DFT (PBEsol) run on ordered Hg₀.₂₅Zn₀.₇₅Se [Cm, No. 8], on the lattice of HgZn3S4 (remark: doubtful: the cells may differ in a second way, such as a distortion that only some of them made, so their differences needn't come from the stated change) finished: effective mass of electrons = 0.10 mₑ
PET-MAD-S 1.6+D3(BJ) (machine-learned potential) run on Ba2 O6 Sn1 Ti1 [P4mm, No. 99], -1.5% uniaxial strain along [110] finished: atomic volume = 13.3 Å^3/atom
DFT (PBEsol) run on Pd3Ni3GeSi2 [P-6], +0.8% biaxial strain in the (0001) plane finished: average DOS within approximately ±0.2 eV of the Fermi level = 0.243 states/eV per atom, E_strain = 0.780 meV atom⁻¹, mean in-plane stress (negative in compression) = 1.394 GPa
PET-OMat-S (machine-learned potential) run on Ge4 Ir2 Ni1 Pd1 [Pm, No. 6] finished: atomic volume = 15.6 Å^3/atom
PBE+U run on Fe1 Lu1 O6 Sr3 [R-3c, No. 167] finished: unit-cell parameter a = 9.880 Å, lattice constant c = 11.29 Å
SevenNet-0 (machine-learned potential) run on indium(II) telluride, 2D form (remark: without LO-TO splitting) finished: top zone-centre optical mode = 194 cm^-1
HSE06@PBE run on AgAl5Se8 [F-43m] finished: calculated band gap Eg = 1.35 eV
DFT (PBEsol) run on α-cristobalite silicon(IV) oxide, at 10 GPa (remark: doubtful) finished: orientationally averaged effective hole mass (harmonic average) = 1.609 mₑ
DFT (r2SCAN) run on NaCl-type erbium monoarsenide (remark: not the ground state) finished: atomic volume = 24.2 Å^3/atom; vs expt.: volume = 23.54 Å³/atom (diffraction)
vdW-DF-C09 run on Ir1 Nb1 O8 V2 [C2/m, No. 12] finished: magnetic moment = 0.14 μB/atom
DFT (r2SCAN) run on Cu2 Fe1 [Fm-3m, No. 225] finished: magnetic moment = 1.05 μB/atom
vdW-DF-cx run on iron monoarsenide [Pnma, No. 62], on the lattice of FeP finished: maximum atom-resolved spin moment = 0.548 μB; vs expt.: unstrained FeAs (MnP type, Pnma): ordered moment = 0.5 μB (for Fe, double helix magnetic order)